DFT results

| Compound | Symmetry | Method | Remark | Result | measured |
|---|---|---|---|---|---|
| ilmenite FeTiO3 | - | HSE06+D3 | D3 may have made this false | theoretical band gap 2.3 eV | - |
| c-In2O3 | - | hybrid DFT (HSE06) | - | formation energy per atom -1.6 eV atom⁻¹ | formation enthalpy = -221.3 kcal/mol (298 K) |
| Be4B | P4/nmm | r2SCAN+rVV10 | - | atomic volume 8 Å3/atom | volume = 8.00 Å³/atom (diffraction) |
| C15 HfV2 | - | vdW-DF3-opt2 | - | G (polycrystalline average) 3.63 GPa; orientation-averaged Young's modulus 10.8 GPa; ν_iso 0.488; elastic constant C11 161 GPa; elastic constant C12 150 GPa; elastic constant C13 150 GPa | Poisson's ratio = 0.37 (300 K, ultrasonic), C11 = 128 GPa (Laves C15, 200 K), C12 = 102 GPa (Laves C15, 200 K) |